DFT results

Sr2TaN3 (C2/c)
functional: DFT-LDA
calculated largest energy gap near the Fermi level: 2.442 eV
calculated HOMO-LUMO energy gap ΔEHL: 2.442 eV

Ac3O4I (P4/mmm), Te at the I position, 1 in 4
functional: r²SCAN
calculated largest energy gap near the Fermi level: 3.209 eV
calculated HOMO-LUMO energy gap ΔEHL: 0.000 eV

BiO2 (P-1), Pd at the Bi position (6-fold site), 1 in 12
functional: mBEEF
calculated largest energy gap near the Fermi level: 1.115 eV
calculated HOMO-LUMO energy gap ΔEHL: 0.052 eV
lab value: undoped BiO2 (C2/c): optical gap 2.0 eV (at an unstated temperature)

GeSiC3 (R-3m), Al at the Si position, 1 in 8
functional: HSE
calculated largest energy gap near the Fermi level: 0.846 eV
calculated HOMO-LUMO energy gap ΔEHL: 0.000 eV

VHfO4 (C2/m)
functional: r²SCAN
calculated largest energy gap near the Fermi level: 1.759 eV
calculated HOMO-LUMO energy gap ΔEHL: 0.945 eV

rhombohedral Sb2Te3 (R-3m), Hg substituting for Sb, 1 in 14
functional: HSE
remark: doubtful: the k-mesh, or the interpolation on it, may be too coarse
calculated largest energy gap near the Fermi level: 0.672 eV
lab value: undoped Sb2Te3 (rhombohedral, R-3m): band gap 0.3 eV

Al3PAs2 (I-4m2), neutral vacancy on the Al sublattice (next to 4 As), 30-atom cell
functional: DD-RSH-CAM
calculated largest energy gap near the Fermi level: 0.983 eV
calculated HOMO-LUMO energy gap ΔEHL: 0.667 eV
net spin magnetisation per cell: 3 μB
highest spin moment of any atom: 0.299 μB

Li2Ta2Se3S (P3m1), Cl substituting for Se (site 3 of 3), 1 in 12
functional: HSE
calculated largest energy gap near the Fermi level: 0.808 eV
calculated HOMO-LUMO energy gap ΔEHL: 0.000 eV

AcBr2I (Cmcm), neutral Br vacancy, 24-atom cell
functional: HSE06+D3(BJ)
calculated largest energy gap near the Fermi level: 2.878 eV
calculated HOMO-LUMO energy gap ΔEHL: 0.755 eV
net spin magnetisation per cell: 1 μB
highest spin moment of any atom: 0.095 μB

InClBr2 (P1), I at the Cl position (site 2 of 2), 1 in 8
functional: r2SCAN+D3(BJ)
calculated largest energy gap near the Fermi level: 2.915 eV
calculated HOMO-LUMO energy gap ΔEHL: 2.915 eV

KCu2BiCl6 (P-1), neutral Cu vacancy, 30-atom cell
functional: HSE
calculated largest energy gap near the Fermi level: 3.115 eV
calculated HOMO-LUMO energy gap ΔEHL: 0.074 eV
net spin magnetisation per cell: 1 μB
highest spin moment of any atom: 0.321 μB

SrB2S4 (P2/m)
functional: Hartree-Fock
calculated largest energy gap near the Fermi level: 9.669 eV
calculated HOMO-LUMO energy gap ΔEHL: 9.669 eV

InMg2SbN4 (Pmn2_1)
functional: MS1
calculated largest energy gap near the Fermi level: 1.416 eV
calculated HOMO-LUMO energy gap ΔEHL: 1.416 eV

In7P6As (Cm), Sb at the P position (site 6 of 6), 8.33% Sb
functional: TM
calculated largest energy gap near the Fermi level: 0.513 eV
calculated HOMO-LUMO energy gap ΔEHL: 0.513 eV

PdTe2O5 (C2/c), Se at the Te position, 1 in 8
functional: GGA-PBEsol
remark: doubtful: it relaxed to a cell whose proportions differ from the given one's by over 8%
calculated largest energy gap near the Fermi level: 0.703 eV
calculated HOMO-LUMO energy gap ΔEHL: 0.703 eV

Ge4Si3 (Cm)
functional: HSE
calculated largest energy gap near the Fermi level: 1.042 eV
calculated HOMO-LUMO energy gap ΔEHL: 1.042 eV

AlNbO4 (P2/c), Zn substituting for Al, 1 in 8
functional: HSE
calculated largest energy gap near the Fermi level: 4.426 eV
calculated HOMO-LUMO energy gap ΔEHL: 0.023 eV
net spin magnetisation per cell: 1 μB
highest spin moment of any atom: 0.108 μB

AgRb2AsS4 (P-1), P at the S position (site 3 of 4), 1 in 16
functional: HSE
calculated largest energy gap near the Fermi level: 1.263 eV
calculated HOMO-LUMO energy gap ΔEHL: 1.263 eV
net spin magnetisation per cell: 1 μB
highest spin moment of any atom: 0.345 μB

AlInSb2 (P-4m2), neutral Sb antisite on the Al site, 32-atom cell
functional: r²SCAN
calculated largest energy gap near the Fermi level: 0.262 eV
calculated HOMO-LUMO energy gap ΔEHL: 0.262 eV

FrHO (Cmc2_1), S at the O position, 12.5% S
functional: HSE
calculated largest energy gap near the Fermi level: 2.930 eV
calculated HOMO-LUMO energy gap ΔEHL: 2.930 eV

AlGaTeSe (P3m1), neutral Se antisite on the Ga site (next to 1 Al and 3 Te), 48-atom cell
functional: DD-PBE0
remark: doubtful: the run may have ended in a false, metastable or unconverged electronic or spin state
calculated largest energy gap near the Fermi level: 0.514 eV
calculated HOMO-LUMO energy gap ΔEHL: 0.000 eV
net spin magnetisation per cell: 0.500 μB
highest spin moment of any atom: 0.196 μB

powellite (MoCaO4), Sr at the Ca position, 1 in 4
functional: CAM-B3LYP
calculated largest energy gap near the Fermi level: 8.158 eV
calculated HOMO-LUMO energy gap ΔEHL: 8.158 eV
lab value: undoped MoCaO4 (I41/a): band gap 3.87 eV (powder, optical band gap)

GaAlBAs3 (Cm), Si substituting for As (site 1 of 3), 1 in 18
functional: EV93
calculated largest energy gap near the Fermi level: 0.738 eV
calculated HOMO-LUMO energy gap ΔEHL: 0.000 eV

CsPO2H2 (Pnma)
functional: HSE
calculated largest energy gap near the Fermi level: 6.663 eV
calculated HOMO-LUMO energy gap ΔEHL: 6.663 eV

Zn3MgO4 (I4/mmm), neutral vacancy on the Mg sublattice, 40-atom cell
functional: r2SCAN0
remark: doubtful: the moment doesn't fit the electron count, so bands are partly filled on this k-mesh
calculated largest energy gap near the Fermi level: 3.691 eV
calculated HOMO-LUMO energy gap ΔEHL: 0.000 eV
net spin magnetisation per cell: 1 μB
highest spin moment of any atom: 0.090 μB
lab value: Mg0.25Zn0.75O (alloy, wurtzite, P63mc): band gap 3.8 eV (film, 300 K, optical absorption)

α-B (R-3m), P substituting for B (7-fold site), 1 in 48
functional: DD-r2SCANH
calculated largest energy gap near the Fermi level: 1.572 eV
calculated HOMO-LUMO energy gap ΔEHL: 1.572 eV
lab value: undoped B (phase not stated): band gap 1.53 eV (298 K)

Ga4BP5 (R3m)
functional: HSE
calculated largest energy gap near the Fermi level: 1.508 eV
calculated HOMO-LUMO energy gap ΔEHL: 1.508 eV

WCl3Br (C2/m), Se at the Br position, 1 in 6
functional: r2SCAN+D3(BJ)
calculated largest energy gap near the Fermi level: 0.296 eV
calculated HOMO-LUMO energy gap ΔEHL: 0.000 eV

SrAuP (P213), K substituting for Sr, 1 in 8
functional: r²SCAN
calculated largest energy gap near the Fermi level: 0.728 eV
calculated HOMO-LUMO energy gap ΔEHL: 0.000 eV

Sc2S3 (Fddd), Na substituting for Sc (site 1 of 2), 1 in 16
functional: DD-RSH-CAM
remark: doubtful: the moment doesn't fit the electron count, so bands are partly filled on this k-mesh
calculated largest energy gap near the Fermi level: 1.806 eV
calculated HOMO-LUMO energy gap ΔEHL: 0.000 eV
net spin magnetisation per cell: 1 μB
highest spin moment of any atom: 0.170 μB
lab value: undoped Sc2S3 (Fddd): band gap 2.8 eV

ZnCd3Mg2Se6 (Cm), neutral vacancy on the Mg sublattice (site 2 of 2), 36-atom cell
functional: SCAN+rVV10
remark: doubtful: the moment doesn't fit the electron count, so bands are partly filled on this k-mesh
calculated largest energy gap near the Fermi level: 1.504 eV
calculated HOMO-LUMO energy gap ΔEHL: 0.000 eV

double perovskite WCdBa2O6 (Fm-3m), Hg at the Cd position, 1 in 4
functional: TM
calculated largest energy gap near the Fermi level: 2.653 eV
calculated HOMO-LUMO energy gap ΔEHL: 2.653 eV